Computed values

Compound; Space group; System; Functional; Result; measured
ZrIr2Au intermetallic; P4/mmm, No. 123; -; PET-OMAD-S (machine-learned potential); "elastic modulus C44 139.4 GPa; Poisson's ratio (Hill) 0.276; v_L (polycrystal) 4.809 km s⁻¹; transverse elastic wave velocity in the polycrystal 2.675 km s⁻¹; Debye temperature from elastic constants 353.3 K"; -
Mg2Y2MnS6 (magnesium yttrium manganese sulfide); C2/m, No. 12; -; HSE; largest atomic spin magnetic moment 4.513 μ_B; -
6H-carborundum; -; +5.4% [11-20]/[1-100] shear strain; HSE06+BSE; n at 589 nm including e–h interaction 2.661; unstrained SiC (α, 6H, P63mc): refractive index 2.67
C12H12O4; C2/m, No. 12; at p = 4.5 GPa; r2SCAN+D3(BJ); "length of lattice vector a 11.79 Å; b lattice parameter 5.758 Å; c-axis length 5.974 Å; crystal density 1.804 g/cm^3; nearest-neighbor distance averaged over all atoms 1.145 Å; shortest center-to-vertex distance in the H coordination polyhedron 1.075 Å"; C12H12O4 (C2/m): a = 13.58, b = 6.437, c = 5.895 Å (single crystal, 293 K, single-crystal X-ray diffraction, on the paper's own axes)
NaInHfF6; P312; +3% biaxial strain in the (10-10) plane, other dimensions held; BLYP; "reciprocal of the direction-averaged inverse hole effective mass 1.637 m₀; elastic strain energy 4.705 meV/atom; average in-plane stress (tensile positive) 1.152 GPa"; -
CuZrN2 (copper zirconium nitride); P3m1, No. 156; -; GGA-PBEsol; formation energy from the elements -0.64 eV/atom; -
C7H9NO2Se; P1, No. 1; -; rVV10; CBM effective mass 1.24 m₀; -
Sb3S3O2; I4/mmm, No. 139; -4.5% (001) biaxial strain, out-of-plane dimension fixed; rev-vdW-DF2; "elastic strain energy 64.01 meV/atom; average in-plane stress (tensile positive) -13.00 GPa"; -